With HISS+SOC, we obtain for Mo$_{2}$Se$_{3}$Te (#12) a computed minimum direct energy gap of 1.529 eV and a hole effective mass m$_{h}$* harmonically averaged over directions of 0.988 m₀. In experiments on Mo2Se3Te (alloy, P63/mmc), the optical gap is 1.42 eV (1 layer, photoluminescence peak).
Calculations on Sr4Po3S (Pm-3m) with SG4 yield a ⟨ε$_{∞}$⟩ of 6.688, a static refractive index n(0) averaged over directions of 2.586 and a birefringence (n$_{e}$ − n$_{o}$) of 0.000.
Calculations on an I-on-Cl substitution (I$_\text{Cl}$) in Fr$_{2}$SiCl$_{6}$ (#225) (substituted fraction x = 1/24) with r²SCAN yield a lattice parameter a of 10.54 Å, an average distance from the dopant site to its nearest neighbor of 2.717 Å and a ΔV/V (per-atom volumes) of 2.103 %.
Calculations on Co$_{2}$PtRh$_{12}$ (#87) with PBEsol+DMFT yield a max. long-lived d moment (PM state) of 1.068 Bohr magnetons, a largest instantaneous d-shell moment m$_{inst}$ of 1.780 Bohr magnetons and a ratio of the quasiparticle effective mass to the band mass of 1.615.
Calculations on the PbSnSTe(110) surface (#11) (11.0 Å slab) with r2SCAN+rVV10 yield an electron affinity χ of 3.44 eV.
With MACE-MPA-0 (machine-learned potential), we obtain for Cu2AlGaSeTe3 (Cm) a VRH shear modulus G of 20.64 GPa, a Young's modulus (Voigt–Reuss–Hill average) of 54.07 GPa, a frequency of the highest optical mode at Γ in the computed cell of 334.3 cm^-1, a mixing energy relative to Cu$_{2}$Ga$_{2}$SeTe$_{3}$ and Cu$_{2}$Al$_{2}$SeTe$_{3}$ in the Cm structure of -1.216 meV atom⁻¹, a Voigt-Reuss-Hill Poisson ratio ν$_{VRH}$ of 0.310 and an aggregate compressional wave velocity V$_{P}$ of 3.760 km s⁻¹.
Calculations on NaAlPo2 (I4/mcm) with PET-MAD-S 1.6+D3(BJ) (machine-learned potential) yield a VRH shear modulus G of 11.04 GPa, a Young's modulus (Voigt–Reuss–Hill average) of 28.74 GPa, an elastic stiffness coefficient c$_{11}$ of 29.46 GPa, an elastic stiffness coefficient c$_{12}$ of 24.41 GPa, an elastic stiffness coefficient c$_{13}$ of 11.09 GPa and an elastic stiffness coefficient c$_{33}$ of 69.72 GPa.
With rev-vdW-DF2, we obtain for a neutral Te interstitial in HfTi4Se8Te2 (P-3m1) (45-atom cell) an electronic DOS in a window of about ±0.4 eV centered on the Fermi energy of 0.457 states/eV per atom.
With PET-OMat-S (machine-learned potential), we obtain for a Hg-on-Al substitution (Hg$_\text{Al}$) in β1-Cu$_{3}$Al (substituted fraction x = 1/8) a substitution energy E$_{sub}$ of 1.51 eV.
With GGA-PBEsol, we obtain for TlTaF$_{6}$ (#166) a K$_{0}$ of 18 GPa.
With GGA-PBEsol, we obtain for MnAu$_{3}$ (#194) (remark: not the ground state) an E$_{f}$ of -0.02 eV/atom.
Calculations on neutral antisite Ir on the Al sublattice (Ir$_\text{Al}$) in Ir$_{6}$InAl (#123) (32-atom simulation cell) with GGA-PBEsol yield an electronic DOS in a window of about ±0.4 eV centered on the Fermi energy of 0.892 states/eV per atom.
With vdW-DF2, we obtain for the GaAlS$_{3}$(010) surface (#62) (7.1 Å slab) an electron affinity χ of 4.40 eV.
Calculations on Pt5Ag (Cmmm) with r²SCAN yield an E$_{f}$ of 0.01 eV/atom.
With r²SCAN, we obtain for the MgAg$_{2}$GeTe$_{4}$(100) surface (#121) (15.8 Å slab) an electron affinity χ of 5.32 eV.
Calculations on neutral antisite Pd on the Te sublattice (Pd$_\text{Te}$) in PdGeTe (#198) (24-atom simulation cell) with GGA-PBEsol yield an electronic DOS in a window of about ±0.4 eV centered on the Fermi energy of 0.400 states/eV per atom.
With r2SCAN+rVV10, we obtain for a Co-on-Ir substitution (Co$_\text{Ir}$) (next to 2 Fe, 8 Ir and 2 Pt) in FeIr$_{6}$Pt (#123) (substituted fraction x = 1/24) (remark: doubtful: it includes the strain energy of another functional's geometry) a substitution energy E$_{sub}$ of 0.03 eV.
Calculations on Cr2TeO6 (P42/mnm) with GGA-PBEsol yield a maximum site-projected spin moment of 1.926 Bohr magnetons. Experiment gives it an ordered moment of 2.45 μB (for Cr, at 4.2 K, by neutron diffraction).
With r²SCAN, we obtain for TaMo$_{2}$ (#164) a lattice parameter a of 4.518 Å and a c-axis length of 5.532 Å.
Calculations on the Ti$_{2}$TaW$_{2}$Mo$_{4}$(100) surface (#12) (12.7 Å slab) with GAM (remark: doubtful: it includes the strain energy of another functional's geometry) yield a γ$_{surf}$ of 3.67 J m-2.
Calculations on a neutral B interstitial defect (B$_\text{i}$) in Pt$_{7}$Cu$_{2}$ (#162) (supercell of 27 atoms, under platinum-rich conditions) with r²SCAN yield a formation enthalpy of -0.08 eV.
With r²SCAN, we obtain for a freestanding sheet of Ge$_{2}$S$_{3}$Se an electron affinity χ of 5.74 eV.
With MACE-MPA-0+D3(BJ) (machine-learned potential), we obtain for a P-on-Te substitution (P$_\text{Te}$) (site 1 of 3) in Ga$_{4}$Al$_{4}$Te$_{3}$Se$_{5}$ (#156) (substituted fraction x = 1/9) a substitution energy E$_{sub}$ of 0.68 eV.
Calculations on a neutral missing Pt atom (v$_\text{Pt}$) (site 5 of 5) in MoCoPt$_{14}$ (#123) (32-atom simulation cell) with optPBE-vdW yield an electronic DOS in a window of about ±0.4 eV centered on the Fermi energy of 1.196 states/eV per atom, a near-E$_{F}$ spin polarization of -10.02 %, a total spin moment per cell of 6.114 Bohr magnetons and a maximum site-projected spin moment of 2.046 Bohr magnetons.
Calculations on the Zr$_{2}$IrPtSi$_{2}$(100) surface (#31) (5.8 Å slab) with GGA-PBEsol yield an electronic DOS in a window of about ±0.2 eV centered on the Fermi energy of 0.868 states/eV per atom.
Calculations on the KZnP(11$\bar{2}$0) surface (#187) (12.1 Å slab) with PET-OMat-S (machine-learned potential) yield a γ$_{surf}$ of 0.46 J m-2.
Calculations on MoN (P63/mmc) with GGA-PBEsol yield an electronic DOS in a window of about ±0.4 eV centered on the Fermi energy of 0.435 states/eV per atom.
Calculations on a Ga-on-Au substitution (Ga$_\text{Au}$) in Sc$_{2}$AuAg$_{3}$ (#99) (substituted fraction x = 1/4) with LDA (remark: doubtful: it includes the strain energy of another functional's geometry) yield a substitution energy E$_{sub}$ of 0.64 eV.
With v2-sregTM, we obtain for Pt2CuZn (R-3m) a computed band gap of 0.00 eV.
Calculations on InGa2P3 (C2/m) with MS-B86bl yield a computed minimum direct energy gap of 1.138 eV.
With GGA-PBEsol, we obtain for an In-on-Zn substitution (In$_\text{Zn}$) in Ti$_{2}$ZnSb$_{3}$ (#115) (substituted fraction x = 1/4) a substitution energy E$_{sub}$ of 0.44 eV.
With HSE, we obtain for Cr substituting for Fe in FeGe2 (I4/mcm) (1 in 8) (remark: doubtful) a substitution energy E$_{sub}$ of 0.34 eV.